[r2SCAN] Zr3Mg2 [R-3m]: crystal density = 4.792 g cm⁻³, average nearest-neighbor distance = 2.951 Å, cell parameter a = 5.010 Å, c = 15.42 Å, average distance from the Zr site to its 8 nearest neighbors = 3.117 Å
[PBEsol] BaLa2SnO6 [No. 146], uniaxial strain ε = -1.5% along [0001]: ΔE vs. the undeformed cell = 0.767 meV/atom, uniaxial stress σ (positive in tension) = -0.984 GPa
[PET-OMat-S (machine-learned potential)] Cd3HgTl4Cl4 [I-42m], -1.2% biaxial strain in the (001) plane (remark: without LO-TO splitting): highest Γ-point phonon frequency = 98 cm^-1
[PET-MAD-S 1.6 (machine-learned potential)] BeZnS2 [No. 115]: softest optical mode frequency at q = 0 (negative if unstable) = 151.1 cm^-1, directionally averaged lattice thermal conductivity κ_L at 300 K = 30.62 W/m·K, phonon thermal conductivity κ_ph in the plane normal to c at 300 K = 35.34 W/m·K, c-axis lattice thermal conductivity at 300 K = 21.18 W/m·K, mean phonon thermal conductivity κ_ph at 300 K, excluding phonon-isotope scattering = 33.85 W/m·K
[PBEsol] AgBSe2 [No. 122]: heat of formation = -0.1 eV atom⁻¹
[r2SCAN] K2Li2SnSe4 [C2/m]: heat of formation = -1.1 eV atom⁻¹
[RPA@r2SCAN] NaZnAsO4 [I-4]: heat of formation = -1.8 eV atom⁻¹
[PBEsol] Ag4IClBr2 [No. 82]: electron effective mass m* = 0.18 m₀
[PBEsol] ordered SrBr0.75Cl1.25 [No. 6], [100]–[010] shear strain: +1.8% (remark: without LO-TO splitting): highest Γ-point phonon frequency = 202 cm^-1
[LDA] InScO3 [No. 161]: softest optical mode frequency at q = 0 (negative if unstable) = 145.5 cm^-1
[HSE06+BSE] ordered Hf0.5Zr0.5O2 [No. 13]: refractive index at 589 nm including excitonic effects = 2.094
[SOGGA11] V3Zn6Al2Ga [No. 12], under biaxial strain of -0.75% in the (001) plane: volume per atom = 15 A^3/atom
[MACE-MPA-0 (machine-learned potential)] AuInSn2 [No. 99]: volume per atom = 25 A^3/atom
[EAM (force field)] face-centered cubic Al: volume per atom = 17 A^3/atom; vs measured: volume 16.60 Å³/atom (diffraction)
[GAM] Ta2GaC [No. 160]: heat of formation = -0.4 eV atom⁻¹
[PBEsol] InSb2Te [No. 2]: G_VRH = 15.70 GPa, Young's modulus (Voigt–Reuss–Hill average) = 42.15 GPa, Poisson's ratio (Hill) = 0.342, longitudinal acoustic velocity (polycrystalline average) = 3.082 km/s, polycrystalline transverse sound velocity = 1.509 km/s, Debye temperature from elastic constants = 163.8 K
[G0W0+BSE] HgGaBr4 [P-1], at 6 GPa: refractive index at 589 nm including excitonic effects = 2.314
[AM05] Sr2LaTaO6 [No. 148]: theoretical minimum vertical band gap = 3.961 eV
[BEEF-vdW] PtAu [No. 166], constrained to the PtPd lattice: mean density of states in a window of roughly ±0.2 eV centred on E_F = 0.565 states/eV per atom, average v_F = 6.621 10⁵ m/s
[revPBE0] InAlB2N4 [No. 6], uniaxial strain ε = -0.75% along [001]: theoretical minimum vertical band gap = 4.316 eV
[TM] CoSi2 [No. 140]: volume per atom = 12 A^3/atom; vs measured: CoSi2 (Fm-3m): volume 12.87 Å³/atom (diffraction)
[r2SCAN] BiSbV2O8 [No. 3], under biaxial strain of +4.5% in the (100) plane: ΔE vs. the undeformed cell = 10.79 meV/atom, ⟨σ_∥⟩ (tension positive) = 2.066 GPa
[PBEsol+DMFT] BaVN3 [No. 63]: largest screened d-shell local moment in the paramagnetic phase = 0.033 Bohr magnetons, highest instantaneous on-site magnetic moment of the d electrons = 1.630 Bohr magnetons
[HSE12+SOC] HfZrTiTe6 [P3m1]: mean density of states in a window of roughly ±0.2 eV centred on E_F = 0.181 states/eV per atom